First-principles data

compound & space group & system & measured & functional & remark & result \\
\hline
rock-salt CaO & Fm-3m & at 12 GPa & CaO (Fm-3m) at ambient pressure: highest zone-centre phonon = 311 cm⁻¹ & PBEsol & without LO-TO splitting & highest-frequency Γ mode without LO–TO splitting 336 cm-1 \\
GaInBAs$_3$ & Imm2 & - & - & HSE06 & - & calculated direct band gap 0.763 eV \\
InN & F-43m & - & - & PET-OMAD-S (machine-learned potential) & - & Hill shear modulus 51.63 GPa; modulus of elasticity (Hill average) 136.8 GPa; c$_{11}$ 169.7 GPa; c$_{12}$ 110.9 GPa; c$_{44}$ 75.23 GPa; highest Γ-point phonon frequency of the simulation cell 556.8 cm-1 \\
c-boron nitride & - & at p = 4 GPa & BN (F-43m) at ambient pressure: volume = 5.91 Å³/atom (diffraction) & PBEsol & - & atomic volume 5.8 Å3/atom \\
ZnCa$_2$As$_2$ & I4/mmm & - & - & PET-OMat-S (machine-learned potential) & doubtful: the cell is unstable against strain in DFT & c$_{11}$ 65.43 GPa; c$_{12}$ 30.71 GPa; c$_{13}$ 10.16 GPa; c$_{33}$ 90.17 GPa; c$_{44}$ 0.17 GPa \\
Al$_2$HgS$_4$ & I-4 & - & - & PET-MAD-S 1.6 (machine-learned potential) & - & Hill shear modulus 23.74 GPa; modulus of elasticity (Hill average) 60.24 GPa; c$_{11}$ 62.64 GPa; c$_{12}$ 29.43 GPa; c$_{13}$ 36.18 GPa; c$_{33}$ 63.06 GPa \\
AlGaPSb & P3m1 & - & - & PBEsol & - & atomic volume 24.3 Å3/atom \\
B3 aluminum arsenide & - & at p = 4 GPa & AlAs (F-43m) at ambient pressure: volume = 22.67 Å³/atom (diffraction) & PBEsol & - & atomic volume 21.7 Å3/atom \\
Ti$_2$CN & P-6m2 & - & - & r2SCAN & - & ρ(300 K) 19.7 micro-ohm cm \\
NiCl & Fm-3m & - & - & PBEsol & - & atomic volume 14.3 Å3/atom \\
PdCd & P-6m2 & - & - & PBEsol & doubtful & electron-phonon coupling parameter 0.205 \\
CdCSe$_3$ & R-3c & - & - & r2SCAN & - & ΔE$_f$ 0.15 eV atom⁻¹ \\
Zn3CdO4 & Pm-3m & - & - & PBEsol & - & elastic Debye temperature θ$_D$ 438.3 K \\
MoGe & P-6m2 & - & - & r2SCAN & - & mean density of states in a window of roughly ±0.2 eV centred on E$_F$ 0.361 states/eV per atom; Fermi-surface average of v$_F$ 4.359 10⁵ m/s \\
2H-tin disulfide & - & at p = 3 GPa & - & LDA & - & atomic volume 20.4 Å3/atom \\
Ga$_4$As$_3$Sb & I-42m & - & - & PET-OMAD-S (machine-learned potential) & - & atomic volume 24.1 Å3/atom \\
B2 RuTi & - & - & - & r2SCAN & - & ρ(300 K) 5.3 micro-ohm cm \\
WTiN & P3m1 & - & - & LDA & - & in-plane ρ$_0$ × λ (⊥ c) 10.47 10⁻¹⁶ Ω m²; out-of-plane (c-axis) ρλ product 9.461 10⁻¹⁶ Ω m² \\
SiGe & Pmma & - & - & r2SCAN & - & maximum first-shell bond length around silicon 2.401 Å \\
AuLuGe & P6$_3$mc & - & resistivity = 90 μΩ cm (polycrystal, 300 K) & PBEsol & doubtful & basal-plane resistivity due to electron-phonon scattering at 300 K 56.36 micro-ohm cm; e-ph resistivity at 300 K (I ∥ c) 127.1 micro-ohm cm; electron-phonon coupling parameter 0.155; electron mean free path at 300 K 18.30 nm \\
AlBP$_2$ & P-4m2 & -1.5% biaxial strain parallel to (110) & - & PET-OMat-S (machine-learned potential) & - & atomic volume 15.8 Å3/atom \\
cesium hexachlorogermanate & Fm-3m & - & volume = 29.56 Å³/atom (diffraction) & LDA & - & atomic volume 26.9 Å3/atom \\
cubic perovskite cesium germanium bromide & - & - & - & LDA (VWN) & - & effective mass of electrons 0.08 mₑ \\
Al$_2$Mo$_3$Ti$_3$ & R32 & - & - & PET-OMat-S (machine-learned potential) & - & atomic volume 15.8 Å3/atom \\